As measured, TaC (rock salt, Fm-3m) at ambient pressure has a Debye temperature of 590 K (powder, calorimetric, specific heat).
Task: estimate the PET-OMAD-S (machine-learned potential) result for rock salt TaC (Fm-3m) (at 8 GPa).
Answer: longitudinal wave velocity of the polycrystalline aggregate 6.091 km/s, speed of sound (shear waves, polycrystal) 3.307 km/s and elastic Debye temperature θ_D 499.0 K

Experimentally, unstrained ZnSe (F-43m) has a longitudinal speed of sound of 4.37 km/s, a transverse speed of sound of 2.46 km/s and a Debye temperature of 278.5 K (from elastic constants, ultrasonic elastic constants at low temperature).
Q: What does GGA-PBEsol give for zinc blende ZnSe (+1% biaxial strain in the (001) plane)?
A: The longitudinal wave velocity of the polycrystalline aggregate is 4.367 km/s, the speed of sound (shear waves, polycrystal) is 2.319 km/s and the elastic Debye temperature θ_D is 273.4 K.

Task: estimate the GGA-PBEsol result for antiperovskite Sr3PbO (Pm-3m).
Answer: longitudinal wave velocity of the polycrystalline aggregate 4.016 km/s, speed of sound (shear waves, polycrystal) 2.508 km/s and elastic Debye temperature θ_D 274.4 K

Q: What does GGA-PBEsol give for TiVCN (P3m1)?
A: The longitudinal wave velocity of the polycrystalline aggregate is 9.338 km/s, the speed of sound (shear waves, polycrystal) is 5.211 km/s and the elastic Debye temperature θ_D is 821.1 K.

Task: estimate the PET-OMAD-S (machine-learned potential) result for half-Heusler ScPtSb (F-43m).
Answer: longitudinal wave velocity of the polycrystalline aggregate 4.353 km/s, speed of sound (shear waves, polycrystal) 2.359 km/s and elastic Debye temperature θ_D 284.3 K

Experimentally, unstrained Sn (I41/amd) has a longitudinal speed of sound of 3.3 km/s (isotropic) and a transverse speed of sound of 1.67 km/s (293 K, isotropic solid). Experimentally, unstrained Sn (gray, Fd-3m) has a Debye temperature of 210 K.
Q: What does GGA-PBEsol give for alpha-Sn (Fd-3m) (+1.5% biaxial strain in the (110) plane)?
A: The longitudinal wave velocity of the polycrystalline aggregate is 3.475 km/s, the speed of sound (shear waves, polycrystal) is 1.968 km/s and the elastic Debye temperature θ_D is 197.9 K.

Experiment gives unstrained AlSb (F-43m) a longitudinal speed of sound of 4.85 km/s (298 K), a transverse speed of sound of 2.84 km/s and a Debye temperature of 292 K.
Task: estimate the GGA-PBEsol result for cubic AlSb (+1.5% uniaxial strain along [001]).
Answer: longitudinal wave velocity of the polycrystalline aggregate 4.652 km/s, speed of sound (shear waves, polycrystal) 2.627 km/s and elastic Debye temperature θ_D 282.1 K

Task: estimate the PET-OMAD-S (machine-learned potential) result for antifluorite Na2O.
Answer: longitudinal wave velocity of the polycrystalline aggregate 6.061 km/s, speed of sound (shear waves, polycrystal) 3.512 km/s and elastic Debye temperature θ_D 479.4 K